Formula, Symmetry, Case, measured, Functional, Volume [Å³ per atom]
La2Rh3Au, R-3m, -, -, revTPSS, 19.0
Cu1 In4 Ni1, P4/mmm, -, -, LDA, 19.2
beta-HgS, F-43m, +2% biaxial strain in the (001) plane, unstrained HgS (F-43m): volume 25.05 Å³/atom (diffraction), PET-OMAD-S+D3(BJ) (machine-learned potential), 24.7
C1 Ga1 O1 Sc1, R-3m, -, -, HSE06, 11.9
In3 Mg1, Fmmm, -, -, HSE12s, 24.8
Br2 O2 Sm1 Y1, Imma, +0.5% isotropic strain within the (001) plane, -, MACE-MPA-0+D3(BJ) (machine-learned potential), 20.7
Co2 Nb1 Si2, I4/mmm, +0.8% isotropic strain within the (100) plane, -, HSE06, 12.5
P1 Se1 Ti1, Immm, -, -, HSE06, 16.2
Co1 In2 Y1, Cmcm, -, -, PBEsol, 19.9
Cu2 Ga1 Sr2, Immm, -, -, PET-OMAD-S (machine-learned potential), 23.4
Al1 As6 Ga2 In3, C222, -, -, PET-OMAD-S (machine-learned potential), 25.4
As1 Cu1 Ga1 Pd4, P4/mmm, -, -, SevenNet-0 (machine-learned potential), 15.5
Ni4 Pt1 Zr1, F-43m, under 2.5 GPa pressure, -, EAM (force field), 12.5
In6 N5 P1, P31m, -, -, PET-MAD-S 1.6+D3(BJ) (machine-learned potential), 16.8
CaYIr4, F-43m, -, -, N12-SX, 17.9
CaLaAgCu, F-43m, -, -, vdW-DF-C09, 23.2
Zn3In, P63/mmc, -, -, PBEsol, 17.2
Au1 Ga2 Zr1, P4/mmm, -, -, OFR2, 17.1
C6 Hf1 Ta2 V3, P4/mmm, -, -, HSE06, 10.2
rock-salt InTe, -, -, volume 29.22 Å³/atom (diffraction), PET-OMAD-S (machine-learned potential), 29.0
Fe1 Ge1 Pd1 Rh1, F-43m, -, -, SevenNet-0 (machine-learned potential), 14.4
LuBr2Cl, P1, -, -, r2SCAN+rVV10, 31.3
Ag1 Ti1 Zr1, I4mm, [100] axis strained uniaxially by +1%, -, r²SCAN, 19.2
Al4 As3 B1 N1 P1, Cm, -, -, PBEsol, 17.8
ScInN2, R-3m, -, -, r²SCAN, 12.1
MgZn2F6, P-31m, -, -, r2SCAN+D4, 11.0
GaAl3As2PSb, Pm, -1% biaxial strain in the (001) plane, -, r²SCAN, 23.4
P2 V1 W1, Pmc2₁, -, -, PBEsol, 13.6
As1 O2 Y2, I4/mmm, -, -, HSE06, 18.2
F5 Ga1 K2, P4/mmm, -, -, PET-MAD-S 1.6 (machine-learned potential), 16.8
Cs1 I6 Pb2 Rb1, Pmn2₁, -, -, MACE-MPA-0 (machine-learned potential), 47.5
Ca1 Hf2 O6 Pb1, Imm2, +2% isotropic strain within the (100) plane, -, PBEsol, 13.6